DFT results

Calculations on GeSbAsO6 [P312] with HSE06 yield a volume per atom of 11.4 Å³ per atom. With r2SCAN+rVV10, we obtain for KHCl2 [Pnnm] a volume per atom of 27.2 Å³ per atom. With r2SCAN, we obtain for Nb3Re3Si2C [P-62m] a volume per atom of 13.8 Å³ per atom. Calculations on Cs3Tl(TeO3)2 [P3m1] with HSE06 yield a volume per atom of 25.9 Å³ per atom. Calculations on BaSrTi2O6 [Cm] with r2SCAN+rVV10 yield a volume per atom of 12.3 Å³ per atom. Calculations on AgGaSiSe4 [I-4] with r2SCAN yield a volume per atom of 24.8 Å³ per atom. With HSE06, we obtain for AgBiP2S6 [C2] a volume per atom of 26.4 Å³ per atom. Experimentally, AgBiP2S6 (P-1) has a volume of 21.67 Å³/atom (293 K, diffraction). Calculations on PdSb5 [P-3m1] with LDA yield a volume per atom of 24.9 Å³ per atom. Calculations on GeOsS [Pmn2_1] with r2SCAN yield a volume per atom of 16.1 Å³ per atom. Calculations on Sc2Co3Si [R-3m] with PBE yield a volume per atom of 13.6 Å³ per atom. Measurements on Sc2Co3Si (P63/mmc) find a volume of 13.96 Å³/atom (diffraction). With r2SCAN+rVV10, we obtain for Ca3Ga4Se4S5 [P-3m1] a volume per atom of 24.0 Å³ per atom. With PBEsol, we obtain for LiGa2Al2 [I4/mmm] a volume per atom of 18.4 Å³ per atom. Calculations on Tl2Se3 [C2/c] with r2SCAN yield a volume per atom of 28.9 Å³ per atom. Calculations on TlSnF3 [R3m] with r2SCAN yield a volume per atom of 20.8 Å³ per atom. Calculations on NdReOsB2 [F222] with r2SCAN yield a volume per atom of 15.3 Å³ per atom. With r2SCAN, we obtain for Ag3(SeO4)Cl [P-43m] a volume per atom of 16.4 Å³ per atom.